First-principles data

At the HSE06@PBE level, neutral antisite Si on the Sn sublattice in Mg2SnSiAs4 (C2, No. 5) (under -3% of biaxial strain in the (110) plane, 32-atom cell) shows a calculated largest energy gap near the Fermi level of 1.759 eV and a calculated occupied-unoccupied gap of 1.759 eV.

At the HSE06@PBE level, HfO2 (P42/nmc, No. 137) (under +1% of biaxial strain in the (001) plane) shows a calculated largest energy gap near the Fermi level of 6.317 eV and a calculated occupied-unoccupied gap of 6.317 eV. In the lab, unstrained HfO2 (phase not stated) shows a band gap of 5.8 eV.

At the HSEsol level, PbSi2C3 (P63mc, No. 186) shows a calculated largest energy gap near the Fermi level of 1.185 eV and a calculated occupied-unoccupied gap of 1.185 eV.

At the GFN1-xTB (tight binding) level, a neutral S vacancy (site 2 of 4) in WMo3S8 (Pmm2) (24-atom cell) (remark: doubtful: it relaxed to a cell whose proportions differ from the given one's by over 8%) shows a calculated largest energy gap near the Fermi level of 0.419 eV and a calculated occupied-unoccupied gap of 0.419 eV.

According to HSE06 hybrid DFT, a neutral S interstitial in W2SSe3 (Pmn21) (24-atom cell) (remark: doubtful: the step to a band edge, which was taken from another method's bands, may not hold here) has a calculated largest energy gap near the Fermi level of 1.200 eV and a calculated occupied-unoccupied gap of 1.200 eV.

According to HSEsol, CuInAl4S8 (R3m, No. 160) has a calculated largest energy gap near the Fermi level of 1.964 eV and a calculated occupied-unoccupied gap of 1.964 eV.

According to r2SCAN+D4, neutral antisite As on the Sb sublattice in Al3As2Sb (I-4m2, No. 119) (30-atom cell) has a calculated largest energy gap near the Fermi level of 1.595 eV and a calculated occupied-unoccupied gap of 1.595 eV.

At the HSE06 hybrid DFT level, TiSi2O6 (C222) shows a calculated largest energy gap near the Fermi level of 6.095 eV and a calculated occupied-unoccupied gap of 6.095 eV.

At the PBE+D2 level, Mo4S5Se3 (P3m1) shows a calculated largest energy gap near the Fermi level of 0.490 eV and a calculated occupied-unoccupied gap of 0.490 eV.

According to DFT (PBEsol), a neutral vacant Al site (site 3 of 6) in InAl6P7 (Cm, No. 8) (42-atom cell) (remark: doubtful) has a calculated largest energy gap near the Fermi level of 0.861 eV.

At the r2SCAN meta-GGA level, Sn4S7Se (Pm, No. 6) shows a calculated largest energy gap near the Fermi level of 1.256 eV and a calculated occupied-unoccupied gap of 1.256 eV.

According to r2SCAN meta-GGA, a neutral vacant Ti site (site 1 of 2) in BaSr2Ti3O9 (P-3m1, No. 164) (30-atom cell) has a calculated largest energy gap near the Fermi level of 1.278 eV and a calculated occupied-unoccupied gap of 0.000 eV.

According to PBE+D3(BJ), Cl substituting for S (site 3 of 3) in Sn4S3Se5 (P1) (1 in 6) has a calculated largest energy gap near the Fermi level of 0.491 eV and a calculated occupied-unoccupied gap of 0.000 eV.

At the DFT (PBEsol) level, a Sc dopant on a Ca site in CaF2 (I4/mmm, No. 139) (under +1% of biaxial strain in the (001) plane, 1 in 8) shows a calculated largest energy gap near the Fermi level of 6.579 eV and a calculated occupied-unoccupied gap of 0.000 eV. When undoped CaF2 (Fm-3m) is measured, the band gap is 12.1 eV.

At the r2SCAN meta-GGA level, GaAl2N3 (Cmc21) shows a calculated largest energy gap near the Fermi level of 3.900 eV and a calculated occupied-unoccupied gap of 3.900 eV. Experiment gives GaAl2N3 (alloy, P63mc) a band gap of 4.87 eV (film, optical transmittance and reflectance).

At the HSE06 hybrid DFT level, CdPtF6 (R-3, No. 148) shows a calculated largest energy gap near the Fermi level of 4.428 eV and a calculated occupied-unoccupied gap of 4.428 eV.

According to DFT (PBE), a neutral vacant Ti site in Ba2ZrTiO6 (Fm-3m, No. 225) (40-atom cell) (remark: doubtful: the moment doesn't fit the electron count, so bands are partly filled on this k-mesh) has a calculated largest energy gap near the Fermi level of 1.887 eV and a calculated occupied-unoccupied gap of 0.000 eV. Measurements on undoped Ba2ZrTiO6 (alloy, Pm-3m) find a band gap of 3.3 eV (diffuse reflectance).

At the DFT (PBEsol) level, a neutral Cu vacancy in AgCuGa2Se4 (I-4) (32-atom cell) shows a calculated largest energy gap near the Fermi level of 0.457 eV and a calculated occupied-unoccupied gap of 0.000 eV.

According to PBE0, a neutral Co vacancy in CoAl2O4 (Fd-3m) (56-atom cell) has a calculated largest energy gap near the Fermi level of 2.363 eV, a calculated occupied-unoccupied gap of 0.000 eV, a net spin magnetization integrated over the cell of 1 Bohr magnetons and a highest spin moment of any atom of 2.865 Bohr magnetons. Measurements on CoAl2O4 (Fd-3m) find a band gap of 3.9 eV (powder, nanostructure, diffuse reflectance).

According to DFT (PBE), the neutral Cu interstitial in GaAlN2 (P3m1, No. 156) (under +2% of biaxial strain in the (0001) plane, 32-atom cell) has a calculated largest energy gap near the Fermi level of 2.099 eV and a calculated occupied-unoccupied gap of 0.000 eV.

According to PBE+D3, InGa3Al2N6 (Cm) has a calculated largest energy gap near the Fermi level of 1.876 eV and a calculated occupied-unoccupied gap of 1.876 eV.

At the r2SCAN meta-GGA level, a neutral O interstitial in tetragonal ZrOS (P4/nmm) (24-atom cell) shows a calculated largest energy gap near the Fermi level of 1.474 eV and a calculated occupied-unoccupied gap of 1.474 eV.

According to LAK, Sc3Al2N5 (R-3m) has a calculated largest energy gap near the Fermi level of 1.127 eV and a calculated occupied-unoccupied gap of 1.127 eV.

At the HSE06@PBE level, neutral antisite Br on the Cl sublattice in Sr2H2ClBr (P4mm, No. 99) (24-atom cell) shows a calculated largest energy gap near the Fermi level of 4.875 eV and a calculated occupied-unoccupied gap of 4.875 eV.

At the DFT (PBE) level, a F dopant on an O site in rutile-type SiO2 (6.25% F) shows a calculated largest energy gap near the Fermi level of 3.876 eV and a calculated occupied-unoccupied gap of 0.000 eV. In experiments on undoped SiO2 (P42/mnm), the optical gap is 8.75 eV (single crystal, 290 K, optical absorption threshold).

According to DFT-LDA, WSeTe (P63mc, No. 186) has a calculated largest energy gap near the Fermi level of 0.778 eV and a calculated occupied-unoccupied gap of 0.778 eV.

According to DFT-LDA, chalcopyrite CuInS2 (I-42d) has a calculated largest energy gap near the Fermi level of 0.242 eV and a calculated occupied-unoccupied gap of 0.242 eV. In experiments on it, the band gap is 1.5 eV (tetragonal, direct).

At the HSE06@PBE level, GeSiO4 (Cmmm, No. 65) shows a calculated largest energy gap near the Fermi level of 4.638 eV and a calculated occupied-unoccupied gap of 4.638 eV.

According to DFT (PBE), cubic SrTiO3 has a calculated largest energy gap near the Fermi level of 1.841 eV and a calculated occupied-unoccupied gap of 1.841 eV. Experiment gives SrTiO3 (Pm-3m) a band gap of 3.2 eV (bulk).

At the DFT (PBEsol) level, diamond cubic Si (Fd-3m) shows a calculated largest energy gap near the Fermi level of 0.483 eV and a calculated occupied-unoccupied gap of 0.483 eV. Experimentally, it has a band gap of 1.11 eV (300 K).

At the HSE06@PBE level, a Se dopant on a Cl site in CsHClF (Ima2, No. 46) (1 in 8) shows a calculated largest energy gap near the Fermi level of 2.804 eV, a calculated occupied-unoccupied gap of 1.800 eV, a net spin magnetization integrated over the cell of 1 Bohr magnetons and a highest spin moment of any atom of 0.344 Bohr magnetons.

According to DFT (PBE), La substituting for In (site 1 of 3) in ScIn3O6 (R3) (1 in 9) has a calculated largest energy gap near the Fermi level of 1.938 eV and a calculated occupied-unoccupied gap of 1.938 eV.